[DFT-PBEsol] HfTiCu₃ (#99): average volume per atom = 14 Å^3/atom
[MS-PBEl] Lu₃Fe₂Co₆Ni (#166) (remark: doubtful: it includes the strain energy of another functional's geometry): heat of formation = -0.2 eV atom⁻¹
[evGW0@r2SCAN] Si₇Ge₂Sn₅ (#160), 3 GPa: computed band gap = 0.6 eV
[DFT-HSE06] InGa₃P₄ (#156), (10-10) in-plane biaxial strain of -2%: computed direct gap Eg,dir = 1.541 eV
[DFT-HSE06] Cs2MoI3Br3 (P-3m1), +1% biaxial strain in the (0001) plane: net magnetic moment μ = 0.2 μB/atom
[DFT-r2SCAN] Mo₄PtNi (#10): average volume per atom = 15 Å^3/atom
[WC] SnGe3O8 (C2/m) (remark: doubtful: it includes the strain energy of another functional's geometry): heat of formation = -1.7 eV atom⁻¹
[SevenNet-0+D3(BJ) (machine-learned potential)] C₂H₅Cl (#14), 3 GPa: average volume per atom = 8 Å^3/atom; vs measured: C2H5Cl (P21/c) at ambient pressure: volume 10.85 Å³/atom (100 K, diffraction)
[DFT-HSE06] Co₂NiCu (#11) (remark: doubtful): heat of formation = 0.0 eV atom⁻¹
[HSE12] nickel diselenide (NiSe₂) (#12), (001) in-plane biaxial strain of +2.4%: DOS near EF (about ±0.2 eV) = 0.349 states/eV per atom
[DFT-PBEsol] WCo₂ (#227): net magnetic moment μ = 0.1 μB/atom
[DFT-PBEsol] lithium lutetium fluoride (LiLuF₄) (#88), I41/a symmetry prior to optimization: cell length a = 5.123 Å, c = 10.50 Å, volumetric mass density = 6.218 g/cm³, mean nearest-neighbour distance = 1.941 Å, smallest separation between any lutetium atom and another atom = 2.205 Å; vs measured: a = 5.132, c = 10.59 Å (scheelite type), density 6.15 g/cm³